Compound & Space group & Case & lab value & Method & Theoretical electronic band gap [eV] \\
\hline
C3H9ClSi & P21/m & at 4 GPa & - & HSE06+D3 & 7.6 \\
trizinc dinitride & R-3c & - & Zn3N2 (Ia-3): band gap 0.99 eV (film, optical gaps extrapolated to remove the Moss-Burstein shift) & TM & 0.0 \\
Si2HCl5 & P21/c & +2.4% uniaxial strain along [001] & - & PBE0 & 6.9 \\
Co2 Fe1 Ni2 Pt5 & P2/m & - & - & optB86b-vdW & 0.0 \\
Ag2 Ba1 Ge1 S3 Se1 & P2_1 & - & - & HSE12 & 1.9 \\
2H-tantalum disulphide & - & -1.2% uniaxial strain along [1-100] & - & rVV10 & 0.0 \\
CdMgSSe & Pmm2 & - & - & HSE06 & 2.5 \\
Mo3 Se8 W1 & Pm & - & - & LDA & 0.9 \\